{"formula": "orthorhombic gallium aluminum phosphide GaAl₃P₄", "sg": "Pmm2, orthorhombic", "xc": "DFT (r2SCAN)", "density of states within about 0.2 eV of the Fermi energy [states/eV per atom]": 0.117}
{"formula": "24R-silicon carbide", "experimental value": "volume 10.37 Å³/atom (24-layer polytype, diffraction)", "xc": "DFT (r2SCAN)", "V/N [Å^3/atom]": 10}
{"formula": "trigonal GeSi₂C₃", "sg": "P3m1, trigonal", "xc": "DFT-PBE", "incompressibility [GPa]": 199}
{"formula": "hexagonal WSTe", "sg": "P6̄m2, hexagonal", "xc": "optB88-vdW", "remark": "doubtful: it includes the strain energy of another functional's geometry", "E_f [eV per atom]": -0.4}
{"formula": "trigonal magnesium zinc oxide Mg₂ZnO₃", "sg": "P3̄m1, trigonal", "case": "(0001) plane strained biaxially by -2.4%", "xc": "r2SCAN+D4", "elastic strain energy [meV atom⁻¹]": 14.19, "mean in-plane stress σ_∥ (positive = tensile) [GPa]": -10.50}
{"formula": "AsAlNSb", "sg": "P3m1", "xc": "PET-OMAD-S (machine-learned potential)", "remark": "without LO-TO splitting", "highest Γ-point phonon frequency [1/cm]": 657}
{"formula": "zinc-blende ZnS", "sg": "F-43m", "experimental value": "a = 5.409 Å (cubic), density 4.04 g/cm³ (sphalerite, 298 K)", "xc": "DFT-PBEsol", "cell parameter a [Å]": 5.359, "calculated density [g/cm^3]": 4.206, "nearest-neighbor distance averaged over all atoms [Å]": 2.320, "shortest Zn–X distance (X in the first shell) [Å]": 2.320, "maximum distance from Zn to its first-shell neighbors [Å]": 2.320}
{"formula": "monoclinic scandium gallium aluminum nitride ScGaAl₂N₄", "sg": "Pm, monoclinic", "xc": "PET-MAD-S 1.6 (machine-learned potential)", "G_VRH [GPa]": 89.39, "E_Hill [GPa]": 230.5, "Poisson's ratio from the Hill-averaged bulk and shear moduli": 0.289, "longitudinal sound velocity v_l (polycrystalline) [km s⁻¹]": 8.657, "polycrystalline shear wave velocity [km s⁻¹]": 4.714, "Debye temperature Θ_D from the average sound velocity [K]": 691.7}
{"formula": "rock-salt scandium monosulfide", "experimental value": "band gap 0 eV (a metal, no gap)", "xc": "revPBE", "theoretical electronic band gap [eV]": 0.0}
{"formula": "CoCrS2Cl2", "case": "sheet", "xc": "DFT-PBEsol", "largest local spin magnetic moment μ_spin [μ_B]": 2.610}
{"formula": "tetragonal Mg₂PCl", "sg": "P4̄m2, tetragonal", "xc": "PET-OMat-S (machine-learned potential)", "E_f [eV per atom]": -0.7}
{"formula": "rhombohedral Sn₄Ge₅C", "sg": "R3m, rhombohedral", "xc": "DFT-PBE", "remark": "doubtful: it includes the strain energy of another functional's geometry", "E_f [eV per atom]": 0.4}
{"formula": "tetragonal strontium titanium ruthenium oxide Sr₂TiRuO₆", "sg": "P4/mmm, tetragonal", "xc": "MACE-MPA-0 (machine-learned potential)", "V/N [Å^3/atom]": 12}
{"formula": "trigonal Al₂InGa₃N₃Sb₃", "sg": "P31m, trigonal", "xc": "DFT (LDA)", "density of states within about 0.4 eV of the Fermi energy [states/eV per atom]": 0.220}
{"formula": "clinopyroxene CaCoSi₂O₆", "case": "[010] axis strained uniaxially by +2%", "experimental value": "unstrained CaCoSi2O6 (C2/c): ordered moment 3.3 μB (for Co, neutron powder diffraction)", "xc": "DFT-PBEsol", "largest local spin magnetic moment μ_spin [μ_B]": 2.607, "elastic strain energy [meV atom⁻¹]": 1.483, "uniaxial tensile stress (negative in compression) [GPa]": 2.405}
{"formula": "orthorhombic scandium indium nitride Sc₂InN₃", "sg": "Immm, orthorhombic", "xc": "PET-OMat-S (machine-learned potential)", "E_f [eV per atom]": -1.2}